Calculated properties

Calculations on SrSeO<sub>3</sub> (space group No. 11) with PBE yield a mean atomic volume of 16.1 A^3/atom. In experiments on SrSeO3 (P21/m), the volume is 15.29 Å³/atom (295 K, diffraction).
Calculations on lithium lead magnesium oxide (Li<sub>2</sub>PbMgO<sub>4</sub>) (space group No. 119) with r2SCAN yield a ΔE<sub>f</sub> of -1.92 eV atom⁻¹.
With r2SCAN, we obtain for TiNi3 (space group R-3m) a mean atomic volume of 11.4 A^3/atom. Measurements on TiNi3 (P63/mmc) find a volume of 11.67 Å³/atom (diffraction).
Calculations on cesium vanadium chloride (CsVCl<sub>3</sub>) (space group No. 194) with r2SCAN yield a mean atomic volume of 27.7 A^3/atom. When it is measured, the volume is 26.79 Å³/atom (diffraction).
With r2SCAN, we obtain for potassium silver selenide (KAgSe) (space group No. 194) a mean atomic volume of 27.3 A^3/atom. Experiment gives KAgSe (P4/nmm) a volume of 25.84 Å³/atom (diffraction).
With PBE, we obtain for lithium nickel copper arsenide (LiNiCuAs) (space group No. 129) a magnetic moment per atom of 0.00 μB/atom.
With r2SCAN+U, we obtain for cesium iron fluoride (CsFeF<sub>3</sub>) (space group No. 140) a magnetic moment per atom of 0.00 μB/atom. In experiments on CsFeF3 (6H hexagonal perovskite, P63/mmc), the saturation moment per atom is 0.262 μB (4.2 K).
With r2SCAN+U, we obtain for CrAsO<sub>3</sub> (space group No. 148) a mean atomic volume of 13.7 A^3/atom.
With r2SCAN, we obtain for calcium mercury oxide (Ca<sub>2</sub>HgO<sub>3</sub>) (space group No. 38) a magnetic moment per atom of 0.00 μB/atom.
With PBE, we obtain for intermetallic NaHg<sub>2</sub> (space group No. 191) a magnetic moment per atom of 0.00 μB/atom.
Calculations on KAuTe (space group P63/mmc) with HSEsol yield a D<sub>calc</sub> of 6.59 g/cc and a formation energy ΔE<sub>cp</sub> relative to the most competing phases of -63 meV atom⁻¹.
Calculations on NaEu2Cu2P3 (space group R-3m) with PBE yield a D<sub>calc</sub> of 5.52 g/cc, a formation energy ΔE<sub>cp</sub> relative to the most competing phases of 23 meV atom⁻¹, a cohesive energy (E<sub>coh</sub>) of 3.58 eV atom⁻¹ and an electronic DOS g(E<sub>F</sub>) of 0.98 per eV per atom.
Calculations on intermetallic Ni<sub>5</sub>Al<sub>3</sub> (space group No. 229) with r2SCAN yield a mean atomic volume of 11.3 A^3/atom.
Calculations on Fe36B11 (space group Pm) with r2SCAN yield a D<sub>calc</sub> of 7.45 g/cc, a formation energy ΔE<sub>cp</sub> relative to the most competing phases of 43 meV atom⁻¹, a cohesive energy (E<sub>coh</sub>) of 5.15 eV atom⁻¹ and an electronic DOS g(E<sub>F</sub>) of 0.46 per eV per atom.
Calculations on LuTeCl (space group P3m1) with HSE06 yield a computed band-gap energy of 2.32 eV.
Calculations on MgNbO3F (space group Pc) with DD-r2SCANH with spin-orbit coupling yield a computed band-gap energy of 6.61 eV.